Crystal & Symmetry & System & experiment & Theory & Remark & Result \\
\hline
orthorhombic CuGaO₂ & Pna2₁ & neutral V_Ga, 32-atom simulation cell & CuGaO2 (Pna21): optical gap 1.47 eV (at an unstated temperature, by diffuse reflectance, on a powder) & HSE & - & calculated largest eigenvalue gap in the neighborhood of the Fermi level 0.628 eV; calculated energy gap between occupied and unoccupied states 0.628 eV; cell spin magnetic moment 3 Bohr magnetons; largest on-site spin moment 0.478 Bohr magnetons \\
orthorhombic InGa₃Al₂P₆ & Pmm2 & Pb_Al, substituted fraction x = 1/4 & - & PW91 & doubtful: it includes the strain energy of another functional's geometry & energy of substitution 2.61 eV \\
monoclinic Si₂GeN₄(010) slab & P2₁/m & film thickness 4.4 Å & - & revPBE & doubtful: it includes the strain energy of another functional's geometry & specific surface energy 2.30 J m-2 \\
trigonal Cd₃SeTe₂(112̄0) slab & P3m1 & film thickness 8.9 Å & - & PW91 & - & electron affinity χ 3.91 eV \\
tetragonal Pd₃Cu(100) slab & I4/mmm & film thickness 5.7 Å & - & GGA-PBEsol & - & N(E) within ~0.2 eV of EF 1.421 states/eV per atom \\
wurtzite GaN & P63mc & - & bulk modulus 210 GPa (isotropic average of measured elastic constants) & MACE-MPA-0 (machine-learned potential) & - & bulk elastic modulus 155 GPa \\
monoclinic HfZrSe₂Te₂ & Pm & - & - & GGA-PBE & - & N(E) within ~0.2 eV of EF 0.212 states/eV per atom \\
hexagonal CoAl₇ & P6̄m2 & neutral V_Al (site 1 of 4), Al-rich limit, 32-atom supercell & - & GGA-PBEsol & - & energy of formation 1.95 eV \\